When Re3Si in Fm-3m (on the lattice of Ti3Si) is calculated with HSE06, the N(E) within ~0.2 eV of EF is 0.647 states/eV per atom. We ran PBEsol on Ba2Ni2Pd2Sb3 in I-4m2 (constrained to the Ba2Pt2Pd2Sb3 lattice) and found that its bulk modulus is 58 GPa. When HfMnIrRh in F-43m is calculated with r2SCAN, the E_form is -0.87 eV per atom. When Mn2Fe5Pt3 in P2/m (constrained to the Mn2Fe5Ni3 lattice) is calculated with PBEsol+DMFT, the largest paramagnetic-state d-shell local moment at long times is 1.040 μ_B, the largest instantaneous d-shell magnetic moment is 2.066 μ_B and the QP mass enhancement is 1.788. When HgMg2S2Se in R3m is calculated with r2SCAN, the average volume per atom is 24.8 A^3/atom. We ran r2SCAN+D3(BJ) on C14H14Cl2HgN2O in P-1 and found that its average volume per atom is 10.9 A^3/atom. In the lab, it shows a volume of 11.55 Å³/atom (293 K, diffraction). We ran MACE-MPA-0 (machine-learned potential) on Sc2Cu9Ga in P4/mmm and found that its bulk modulus is 112 GPa. We ran PET-OMat-S (machine-learned potential) on InB3P3As in Cm ((001) biaxial strain, ε = -0.5%) and found that its average volume per atom is 15.5 A^3/atom. When NbMo in Imm2 is calculated with PBEsol, the E_form is -0.10 eV per atom. We ran LDA on CoAgCu2 in P2/m (remark: without LO-TO splitting) and found that its highest-frequency Γ mode without LO–TO splitting is 293 cm^-1. We ran MACE-MPA-0 (machine-learned potential) on Fe4Pd3 in I4/mmm and found that its bulk modulus is 158 GPa. We ran r2SCAN-L on Co2C in Pnnm (-2.25% uniaxial strain along [100]) (remark: doubtful: the average over energy may be far from the value at the Fermi level itself, and can even change the other way) and found that its N(E) within ~0.2 eV of EF is 0.894 states/eV per atom.